Computed values

With EAM (force field), we obtain for FeNi (P2/m) (sheared by +1.5% between the [100] and [010] axes) an E<sub>strain</sub> of 1.894 meV/atom and a shear stress τ of 3.835 GPa.

Calculations on PtPd7Si4 (Pmm2) with DFT-PBE yield an electronic DOS in a window of about ±0.4 eV centered on the Fermi energy of 0.402 states/eV per atom.

Calculations on Be<sub>3</sub>Na<sub>2</sub>S<sub>4</sub> (P-6m2) (ε<sub>biax</sub> = +2.4% in the (0001) plane, all other strains zero) with rSCAN yield a calculated minimum vertical band gap of 2.886 eV.

Calculations on Al<sub>3</sub>CuCo (I4mm) (-2% biaxial strain parallel to (001)) with DFT-PBEsol yield an a-axis length of 2.782 angstrom, a c of 16.57 angstrom, a volumetric mass density of 5.268 g/cm³, a ⟨d<sub>NN</sub>⟩ of 2.488 angstrom, a minimum first-shell distance around Co of 2.427 angstrom and a longest Co–neighbour distance in the first coordination sphere of 2.447 angstrom.

With GFN1-xTB (tight binding), we obtain for SnSi<sub>11</sub> (Cm) a hole conductivity effective mass (directional harmonic mean) of 0.255 m_e, a Hill shear modulus of 42.58 GPa, a polycrystalline Young's modulus (Hill) of 109.0 GPa, an isotropic Poisson ratio (VRH) of 0.280 and a Vickers hardness (empirical model) of 6.430 GPa.

With PET-OMat-S (machine-learned potential), we obtain for Ca4P2O (I4/mmm) (+3.38% shear strain between [001] and [110]) an E<sub>strain</sub> of 3.276 meV/atom and a shear stress τ of 1.401 GPa.

With DFT-PBEsol, we obtain for GeSi<sub>2</sub>O<sub>6</sub> (C222) a longest O–neighbour distance in the first coordination sphere of 1.733 angstrom.

Calculations on a sheet of GeSe (+1.5% biaxial strain in its plane) with DFT (LDA) yield a valence band maximum below the vacuum level of 4.7 eV.

Calculations on Mn<sub>7</sub>Hg<sub>3</sub>Sr<sub>2</sub>O<sub>14</sub> (C2/m) with PBE+U yield a V/N of 14 Å3/atom.

With DFT-PBE, we obtain for Al<sub>3</sub>Ni<sub>9</sub>C (P4/mmm) a V/N of 11 Å3/atom.

With DFT-PBE, we obtain for ZnLi<sub>2</sub>OSe (P4/mmm) (+2.4% strain applied along the [100] axis) a c of 4.052 angstrom, a volumetric mass density of 4.428 g/cm³, a ⟨d<sub>NN</sub>⟩ of 2.171 angstrom, a minimum first-shell distance around Li of 1.980 angstrom, a longest Li–neighbour distance in the first coordination sphere of 2.035 angstrom and an avg. transverse strain ε<sub>T</sub> of -0.538 %.

With r²SCAN+D3(BJ), we obtain for FeO<sub>4</sub> (C2/c) (using the RuO<sub>4</sub> cell parameters) a ⟨d<sub>NN</sub>⟩ of 1.592 angstrom and an average nearest-neighbor distance at the 4-coordinate Fe site of 1.592 angstrom.

Calculations on Ga<sub>5</sub>InP<sub>6</sub> (Cm) with PET-MAD-S 1.6 (machine-learned potential) yield a ΔE<sub>f</sub> of -0.5 eV/atom.

With DFT-PBEsol, we obtain for Ag<sub>7</sub>InO<sub>4</sub> (C2/m) (+1.5% biaxial strain parallel to (001)) (remark: doubtful: the average over energy may be far from the value at the Fermi level itself, and can even change the other way) an electronic DOS in a window of about ±0.4 eV centered on the Fermi energy of 0.095 states/eV per atom.

Calculations on CrAgS<sub>2</sub> (R3m) (-2% strain applied along the [0001] axis) with DFT-r2SCAN yield a largest local magnetic moment (spin contribution) of 3.047 Bohr magnetons, an E<sub>strain</sub> of 3.267 meV/atom and an applied uniaxial stress (σ > 0 for tension) of -2.814 GPa. Experimentally, unstrained CrAgS2 (R3m) has an ordered moment of 2.66 μB (for Cr, 1.5 K, neutron powder diffraction).

Calculations on Al<sub>3</sub>InNAs<sub>3</sub> (Cm) (+3% biaxial strain parallel to (001)) with CHGNet 0.3.0 (machine-learned potential) yield a V/N of 22 Å3/atom.